First-principles data

Formula & Symmetry & Case & expt. & Method & Result \\
\hline
CuAg$_{3}$Zn$_{2}$Si$_{2}$S$_{8}$ & P1, #1 & -2% strain applied along the [010] axis & - & HSE06 & calculated direct band gap 2.576 eV \\
Li$_{2}$SiTeO$_{6}$ & R3, #146 & - & - & PBE0+SOC & calculated direct band gap 6.714 eV; Voigt–Reuss–Hill shear modulus 42.30 GPa; Young's modulus E in the Hill approximation 110.4 GPa; elastic stiffness constant C$_{11}$ 327.0 GPa; elastic stiffness constant C$_{12}$ 117.1 GPa; elastic stiffness constant C$_{13}$ 9.39 GPa \\
chalcopyrite AgGaSe2 & I-42d & +0.75% shear strain between [110] and [001] & unstrained AgGaSe2 (I-42d): band gap = 1.77 eV (optical transmission edge) & PBEsol & calculated direct band gap 0.233 eV \\
SnCl$_{3}$Br & Pmn2$_{1}$, #31 & - & - & HSE06+D3 & calculated direct band gap 4.601 eV; m$_{h}$* (harmonic average over directions) 2.567 m_0 \\